DFT results

formula & symmetry & case & theory & remark & result & lab value \\
\hline
beta-TaNO (001) surface & - & 5.2-Å-thick slab & PBE & - & VBM depth below vacuum 6.41 eV & - \\
WNbS4 & R3m & substitutional antimony impurity at the niobium site (SbNb), substitution level 1/4 & PET-OMat-S (machine-learned potential) & doubtful: it includes the strain energy of another functional's geometry & substitution energy 4.83 eV & - \\
GaB2AsSb2 & P3m1 & Si substituting for B (next to 3 As and 1 Sb), 1 in 8 & PBE & - & a 3.896 angstrom; c-axis lattice parameter 9.613 angstrom; average distance from the impurity site to the 4 nearest atoms 2.548 angstrom; lattice volume change on a per-atom basis 4.427 % & - \\
ordered Sn0.75Si0.25SSe & - & nanosheet & LDA & doubtful: the cell and its end members may not have kept one structure & E_mix (reference: SiSSe and SnSSe sheets of the same type) 26.88 meV/atom & - \\
AlInO3 (10-10) surface & P63/mmc & 8.5-Å-thick slab & PBEsol+D3 & - & computed minimum direct band gap 1.520 eV & - \\
stishovite (SiO2) & P42/mnm & - & HSE06+D4 & - & computed largest spacing between adjacent energy levels near the Fermi level 7.663 eV; computed HOMO-LUMO energy gap ΔE_HL 7.663 eV & optical gap = 8.75 eV (single crystal, 290 K, optical absorption threshold) \\
Pb2GaHg2Pt & R-3m & substitutional iridium impurity at the platinum site (IrPt), substitution level 1/4 & r²SCAN+rVV10 & doubtful: it includes the strain energy of another functional's geometry & substitution energy 1.10 eV & - \\
ZnBa2TeO6 & I4/mmm & substitutional rubidium impurity at the barium site (RbBa), substitution level 1/6 & PBEsol & - & a 5.755 angstrom; c-axis lattice parameter 8.170 angstrom; average distance from the impurity site to the 12 nearest atoms 2.924 angstrom; lattice volume change on a per-atom basis 0.271 % & - \\
Cu2Ag2SO & Cmm2 & - & PBE & - & ρ 5.660 g/cm³; mean nearest-neighbor separation 1.987 angstrom; a 6.293 angstrom; cell length b 7.709 angstrom; c-axis lattice parameter 4.728 angstrom; average distance d_avg from Ag to the 2 nearest atoms 2.251 angstrom & - \\
Pd & Fm-3m & (110) surface, 9.6 Å film & LDA & - & surface energy 2.32 J/m2 & Pd (fcc, Fm-3m): mean surface energy = 2.1 J/m² \\
Ta4NbWCN5 & Pm & - & PBE & - & average distance d_avg from Nb to the 3 nearest atoms 2.189 angstrom; average distance d_avg from W to the 3 nearest atoms 2.020 angstrom & - \\
TiSi4C5 & Imm2 & - & PBE & - & atomic volume 11.0 Å³ per atom & - \\
GaAu & - & film with its surfaces parallel to the (001) planes, with a thickness of about 13 Å & LDA & - & D(E) averaged from about 0.2 eV below to about 0.2 eV above E_F 0.337 states/eV per atom & - \\
ZrGeO4 & F222 & - & HSE06@PBE & - & computed E_gap 4.66 eV & - \\
Fe2Te3Se & Pm & - & rSCAN & - & computed E_gap 0.30 eV & - \\
Pd5PtSi3 (010) surface & Amm2 & 22.2-Å-thick slab & PBEsol & - & surface energy 1.73 J/m2 & - \\
3R-CrAgO2 (10-10) surface & - & 5.2-Å-thick slab & PBE & not the ground state & WF 4.46 eV & - \\
PbSb2O6-type CaSb2O6 & P-31m & (11-20) surface, 10.5 Å film & PBEsol & - & conduction band minimum below the vacuum level 5.40 eV & - \\
ordered Zr0.5Ti0.5O2 (100) surface & P21 & 9.9-Å-thick slab & PBE & - & computed E_gap 2.60 eV & bulk Zr0.5Ti0.5O2 (alloy, Pbcn): band gap = 3.65 eV (diffuse reflectance at room temperature) \\
AlGa2PAs2 (010) surface & Imm2 & 6.0-Å-thick slab & PBE & - & VBM depth below vacuum 5.38 eV & - \\
ordered W0.75Mo0.25Ge0.75Si1.25 & Cm & - & PET-MAD-S 1.6 (machine-learned potential) & - & heat of formation -0.16 eV/atom & - \\
ordered Cd0.25Zn0.75O & P-4m2 & substitutional indium impurity at the cadmium site (InCd), substitution level 1/4 & PBE & - & a 3.363 angstrom; c-axis lattice parameter 9.538 angstrom; average distance from the impurity site to the 4 nearest atoms 2.123 angstrom; lattice volume change on a per-atom basis 0.360 % & - \\
AlCo2Nb (110) surface & P4/mmm & 5.9-Å-thick slab & LDA & doubtful: it includes the strain energy of another functional's geometry & surface energy 2.82 J/m2 & - \\
3C-GaP (110) surface & - & 5.8-Å-thick slab & r²SCAN & doubtful: it includes the strain energy of another functional's geometry & surface energy 0.96 J/m2 & surface energy = 0.94 J/m² ((110) face, fracture energy, fracture experiments) \\
KBr & Pm-3m & neutral hydrogen in an interstitial position (H_i), potassium-rich, 32 atoms/cell & LDA & doubtful: it includes the strain energy of another functional's geometry & ΔE_f 2.05 eV & - \\
ordered PbTe0.5Se0.5 & - & nanosheet & r²SCAN & - & computed E_gap 1.13 eV & - \\
NbSiAs (100) surface & P4/nmm & 3.5-Å-thick slab & PBEsol & - & WF 4.31 eV & - \\
rutile SnO2 & P42/mnm & (100) surface, 4.8 Å film & PET-OMat-S (machine-learned potential) & - & surface energy 1.09 J/m2 & - \\
Al2InNP2 (11-20) surface & P3m1 & 7.5-Å-thick slab & HSEsol & - & computed minimum direct band gap 1.858 eV & - \\
Si2CGe & P3m1 & substitutional boron impurity at the carbon site (BC) (site 2 of 2), dopant: B, 25% & rSCAN & - & D(E) averaged from about 0.4 eV below to about 0.4 eV above E_F 0.129 states/eV per atom & - \\
NiPdPtCo (110) surface & P4mm & 3.8-Å-thick slab & PET-OMat-S (machine-learned potential) & - & surface energy 1.92 J/m2 & - \\
Pd2ThSi2 (100) surface & I4/mmm & 10.4-Å-thick slab & PET-OMat-S (machine-learned potential) & - & surface energy 1.47 J/m2 & - \\